DFT results

Calculations on MgCoO2 (space group Cm, No. 8) with PBE (remark: not the ground state) yield a largest local spin magnetic moment μ_spin of 2.352 μ_B.

With PBE, we obtain for barium monoferrite (BaFe2S4) (space group I4/m, No. 87) ([100] axis strained by +2%, remaining dimensions unchanged) a largest local spin magnetic moment μ_spin of 2.617 μ_B, a strain energy of 0.960 meV/atom and a tension-positive uniaxial stress of 0.834 GPa.

With PBE+U, we obtain for NaCrSi2O6 (space group C2/c, No. 15) a largest local spin magnetic moment μ_spin of 2.920 μ_B. When it is measured, the ordered moment is 2.3 μB (for Cr).

With PBE, we obtain for TiNbO4 (space group Pca21, No. 29) a largest local spin magnetic moment μ_spin of 0.410 μ_B.

Calculations on alpha-MnTe (space group P63/mmc) (+1.6% biaxial strain in the (0001) plane) with SCAN yield a largest local spin magnetic moment μ_spin of 4.154 μ_B. Experimentally, unstrained MnTe (NiAs type, P63/mmc) has an ordered moment of 5 μB (for Mn).

With HSEsol, we obtain for a sheet of NdLaBr4 a largest local spin magnetic moment μ_spin of 3.512 μ_B.

Calculations on Sr5Cr2C6 (space group R-3m, No. 166) with PBE yield a largest local spin magnetic moment μ_spin of 3.000 μ_B.

Calculations on chromium silicon telluride (space group R-3, No. 148) with LDA (VWN) yield a largest local spin magnetic moment μ_spin of 3.027 μ_B. Experimentally, it has an ordered moment of 2.8 μB (rhombohedral van der Waals layered, single crystal, for Cr, 2 K, isothermal magnetization).

With PBE+U, we obtain for LiV5Cu6O12 (space group C2) a largest local spin magnetic moment μ_spin of 1.900 μ_B.

With rev-vdW-DF2, we obtain for tolbachite (cupric chloride) (+3% shear, axes [100] and [010]) a largest local spin magnetic moment μ_spin of 0.475 μ_B, a strain energy of 0.639 meV/atom and a shear stress σs of 0.294 GPa. Experiment gives CuCl2 (C2/m) an ordered moment of 0.5 μB (for Cu, at 2 K, by neutron diffraction, on a powder).

With PBE+U, we obtain for Eu3Ru2Ge3 (space group Cmcm, No. 63) a largest local spin magnetic moment μ_spin of 6.740 μ_B.

Calculations on chromium niobate (space group I-4m2, No. 119) with LDA+U yield a largest local spin magnetic moment μ_spin of 2.956 μ_B.

Calculations on corundum-type chromium(III) oxide (+1.2% shear, axes [11-20] and [1-100]) with LDA yield a largest local spin magnetic moment μ_spin of 2.188 μ_B, a strain energy of 0.244 meV/atom and a shear stress σs of 0.766 GPa. As measured, unstrained Cr2O3 (corundum, R-3c) has an ordered moment of 2.76 μB (for Cr, extrapolated to 0 K).

Calculations on CdMn2ZnTe4 (space group Cm) (-2% biaxial strain in the (001) plane) with PBEsol yield a largest local spin magnetic moment μ_spin of 4.228 μ_B, a strain energy of 4.437 meV/atom and a mean in-plane stress (negative in compression) of -1.102 GPa.

With PBE+U, we obtain for CoHf3O4F6 (space group Fm-3m, No. 225) a largest local spin magnetic moment μ_spin of 2.790 μ_B.

Calculations on MgMnCr4O8 (space group I-4m2, No. 119) with r2SCAN yield a largest local spin magnetic moment μ_spin of 4.440 μ_B.

Calculations on ZrFe4P2 (space group P42/mnm, No. 136) with PBE yield a largest local spin magnetic moment μ_spin of 1.350 μ_B.

With PBEsol, we obtain for manganese(II) selenide (space group P63/mmc, No. 194) (uniaxial strain ε = +1% along [0001]) a largest local spin magnetic moment μ_spin of 3.862 μ_B, a strain energy of 0.495 meV/atom and a tension-positive uniaxial stress of 1.006 GPa.

With PBE+U, we obtain for Tl2CrF5 (space group Cmcm, No. 63) a largest local spin magnetic moment μ_spin of 2.900 μ_B.

Calculations on BaSrMn2O6 (space group P-6m2, No. 187) with LDA+U (remark: not the ground state) yield a largest local spin magnetic moment μ_spin of 3.000 μ_B.

Calculations on ZrTiFeCo3 (space group P-3m1, No. 164) with PBE yield a largest local spin magnetic moment μ_spin of 1.920 μ_B.

With PBE, we obtain for FeCoSi6P6 (space group P21, No. 4) a largest local spin magnetic moment μ_spin of 0.790 μ_B.

Calculations on Zn2V2Ta2O9 (space group P-3c1) with PBE+U yield a largest local spin magnetic moment μ_spin of 2.630 μ_B.

Calculations on Ta6Mn4Al5 (space group P42/mnm) with PBE yield a largest local spin magnetic moment μ_spin of 2.000 μ_B.

Calculations on Ni2GeO4 (space group Fd-3m) (+0.75% biaxial strain in the (001) plane) with LDA yield a largest local spin magnetic moment μ_spin of 1.528 μ_B. In the lab, unstrained Ni2GeO4 (cubic, Fd-3m) shows an ordered moment of 2.2 μB (for Ni, 4.2 K).

With PBE, we obtain for manganese(II) sulfide (space group R-3m, No. 166) a largest local spin magnetic moment μ_spin of 4.086 μ_B. In experiments on MnS (α, Fm-3m), the ordered moment is 5 μB (for Mn, 4.2 K).

With PBEsol, we obtain for MgMnO2 (space group R-3m, No. 166) (remark: not the ground state) a largest local spin magnetic moment μ_spin of 4.422 μ_B.

Calculations on molybdenum trifluoride (space group R-3c, No. 167) with r2SCAN yield a largest local spin magnetic moment μ_spin of 2.458 μ_B. Experiment gives MoF3 (R-3c) an ordered moment of 3 μB (distorted ReO3 type, for Mo).

With PBE, we obtain for WTi3O8 (space group C222, No. 21) a largest local spin magnetic moment μ_spin of 0.281 μ_B.

Calculations on RbMnHg3F9 (space group P-6c2, No. 188) with r2SCAN yield a largest local spin magnetic moment μ_spin of 4.560 μ_B.

With r2SCAN, we obtain for Mn9Zn3O16 (space group C2, No. 5) a largest local spin magnetic moment μ_spin of 4.430 μ_B.

With r2SCAN, we obtain for BaSr2Cr2O7 (space group I4/mmm, No. 139) a largest local spin magnetic moment μ_spin of 2.090 μ_B.